Computed values

Q: What does r²SCAN+U give for CrNa4F6 (No. 123)?
A: The density is 2.33 g/cm³ and the energy above competing phases is 385 meV/atom.

Q: What does r²SCAN give for the (10-10) surface of Cr2TeSe (No. 187)?
A: The surface energy is 0.51 J/m².

Task: estimate the r²SCAN result for Ni3Mn2Si3 (No. 11).
Answer: formation energy -0.46 eV per atom

Q: What does r²SCAN give for W7Ge (No. 229)?
A: The bulk modulus is 293 GPa.

Task: estimate the r²SCAN result for NbAgSrO4 (No. 15).
Answer: formation energy -2.48 eV per atom

Task: estimate the optB86b-vdW result for SrB2O3(OH)2 (P21).
Answer: density 3.62 g/cm³ and energy above competing phases 47 meV/atom

Task: estimate the r²SCAN result for ZnSi2O5 (No. 66).
Answer: formation energy -2.65 eV per atom

Task: estimate the r²SCAN result for 2H-chromium disulfide.
Answer: volume 17.9 Å³ per atom

Q: What does r²SCAN give for ScGaO (P-3)?
A: The volume is 14.4 Å³ per atom.

Q: What does r²SCAN+rVV10 give for SnS3 (No. 2)?
A: The volume is 24.9 Å³ per atom.

Q: What does r²SCAN give for Ca2Cu5N3 (P1) (remark: the magnetic order is undecided)?
A: The net magnetic moment is 0.01 μB per atom.

Q: What does r²SCAN give for Mn11Nb2Hf6 (No. 187)?
A: The net magnetic moment is 0.00 μB per atom.

Task: estimate the r²SCAN result for HfScSi (No. 139).
Answer: formation energy -0.60 eV per atom

Q: What does r²SCAN+rVV10 give for PtSeO3 (No. 11)?
A: The formation energy is -0.62 eV per atom.

Task: estimate the LDA against the same structure relaxed again result for D03 GaFe3 (No. 225) (compare: structure).
Answer: energy in LDA above the lower structure in its try's report -9 meV per atom

Task: estimate the r²SCAN+rVV10 result for the (2 0 -1) surface of BiIn2BaSb (No. 10).
Answer: surface energy 0.58 J/m²

Q: What does GW (G0W0@HSE06) give for sodium indate (No. 166)?
A: The computed band gap is 4.68 eV.
As measured, it has a band gap of 3.9 eV (rhombohedral delafossite, powder, diffuse reflectance spectroscopy).

Task: estimate the r²SCAN result for KTlBiF6 (Pc).
Answer: shear modulus 16 GPa and Young's modulus 42 GPa

Task: estimate the r²SCAN result for PtIrMn (No. 99).
Answer: formation energy -0.40 eV per atom

Q: What does the RPA on formation and cohesion (on r²SCAN's orbitals) give for PdNiSi (No. 189)?
A: The formation energy by the RPA is -0.57 eV per atom and the cohesive energy by the RPA is 4.67 eV per atom.

Q: What does HSE give for lithium gallium ditelluride (No. 33)?
A: The volume is 30.2 Å³ per atom.

Task: estimate the r²SCAN result for Cu3MoO3 (P-1).
Answer: net magnetic moment 0.00 μB per atom

Task: estimate the r²SCAN+U result for TiFeO3F (No. 76).
Answer: bulk modulus 173 GPa

Q: What does r²SCAN+D4 give for Pt2ZrScGeAs (No. 11)?
A: The bulk modulus is 166 GPa.

Q: What does r²SCAN give for Ti2MnNiN4 (No. 11)?
A: The computed band gap is 0.00 eV.

Q: What does r²SCAN+rVV10 give for Cd2SnAs2 (P-3m1)?
A: The formation energy is -0.09 eV per atom.

Q: What does r²SCAN+rVV10 give for IrNaSi (No. 129)?
A: The formation energy is -0.52 eV per atom.

Q: What does r²SCAN give for MoW2Si3 (No. 129)?
A: The volume is 14.0 Å³ per atom.

Task: estimate the HSE result for In7GaP8 (F-43m).
Answer: computed band gap 1.41 eV

Task: estimate the r²SCAN+U result for manganese(II) orthosilicate (No. 62).
Answer: gain of a spin spiral over the lowest collinear order 0.0 meV per magnetic atom, twist of the spin spiral 0 ° per nm and angle from collinear of the spiral's nearest spins that turn 0.00 °

Task: estimate the HSE result for GaV2O4 (I41md).
Answer: mean altermagnetic splitting in HSE06 0.083 eV

Task: estimate the r²SCAN+D4 result for GeBi2Po2Te2 (R-3m).
Answer: volume 33.5 Å³ per atom